Calculated properties

According to GGA-PBEsol, CdScLaMg (space group F-43m) (+2% uniaxial strain along [100]) (remark: without LO-TO splitting) has a top zone-centre optical mode of 217 cm-1.

At the HSE level, TaHf3P4 (space group P3m1) shows an average DOS within approximately ±0.2 eV of the Fermi level of 0.277 states/eV per atom.

According to r²SCAN, BeO (space group P63/m) (at 4.5 GPa) has a calculated E_gap of 7.17 eV. Experiment gives BeO (wurtzite, P63mc) at ambient pressure a band gap of 10.6 eV.

At the HSEsol level, AuCsS3 (space group C2/c) shows a volume of 28.9 A^3/atom.

According to r²SCAN, RuSrBa2O6 (space group I4/m) (remark: not the ground state) has a lowest Γ-point phonon frequency excluding acoustic modes (imaginary reported as negative) of 42.05 cm-1.

According to HSE, ZnMg2O3 (space group P-6m2) (+2% biaxial strain in the (0001) plane, other dimensions held) has a calculated E_gap of 3.42 eV.

According to r²SCAN, GaZn2EuCa2 (space group I4/mmm) has a volume of 24.8 A^3/atom.

At the HSE level, Pd4HfLu3 (space group Cm) shows a volume of 20.5 A^3/atom.

According to SevenNet-l3i5 (machine-learned potential), Zn2Rh3Sb (space group P-3m1) has a lowest Γ-point phonon frequency excluding acoustic modes (imaginary reported as negative) of 74.52 cm-1.

At the SevenNet-l3i5 (machine-learned potential) level, Mg2IrPtCu4 (space group I4/mmm) shows a ΔE_f of -0.22 eV atom⁻¹.

According to PET-OMat-S (machine-learned potential), Al5GaP6 (space group P-4m2) (at 4 GPa) has a volume of 20.0 A^3/atom.

At the GGA-PBEsol level, AsGa3N4 (space group R3m) shows a ΔE_f of -0.11 eV atom⁻¹.

According to PBEsol0+SOC, CsSbSTe (space group R3m) has a calculated E_gap of 1.86 eV.

At the PET-OMAD-S (machine-learned potential) level, NaLi2Nb3O6 (space group Cm) shows a lowest Γ-point phonon frequency excluding acoustic modes (imaginary reported as negative) of 166.4 cm-1.

According to r²SCAN, Hg5CdTe6 (space group P3m1) (+1.6% uniaxial strain along [0001]) has a strain energy of 1.458 meV atom⁻¹ and a uniaxial normal stress (compression negative) of 0.834 GPa.

At the r²SCAN level, ordered Hg0.5Zn0.5Te (space group P-4m2) (-1.5% biaxial strain in the (001) plane) shows a mean κ_lat (T = 300 K) of 1.819 W/m-K, a phonon thermal conductivity perpendicular to the c-axis at 300 K of 2.030 W/m-K, a c-axis component of the lattice thermal conductivity tensor at 300 K of 1.397 W/m-K and an average κ_L at 300 K (isotopically pure) of 1.835 W/m-K.

At the LDA level, L21 InCu2Sc (+2% biaxial strain in the (001) plane) shows a volume of 15.5 A^3/atom. In experiments on unstrained InCu2Sc (Fm-3m), the volume is 16.09 Å³/atom (diffraction).

At the optB88-vdW level, AuCd-type IrMo shows an average DOS within approximately ±0.2 eV of the Fermi level of 0.705 states/eV per atom and a mean Fermi velocity ⟨v_F⟩ of 5.345 10⁵ m/s.

At the DD-RSH-CAM level, Mg4O3F2 (space group C2/m) shows a calculated minimum vertical band gap of 9.095 eV.

According to HSE, Cd3Sn2SeTe4 (space group I4mm) has a calculated E_gap of 0.00 eV.

According to WC, Rb2CaMgF6 (space group Fm-3m) has a calculated E_gap of 6.93 eV.

According to HSE, ordered In0.4Ga0.4Al0.2P (space group I-4m2) (remark: doubtful) has a m_e* of 0.20 m0.

At the GGA-PBEsol level, BaSrLu2Se6 (space group Cm) (remark: doubtful) shows a harmonic average of the effective mass of holes over crystal directions of 0.615 m0.

At the r²SCAN level, TlAsF4 (space group C2) shows an ε_s of 12.3.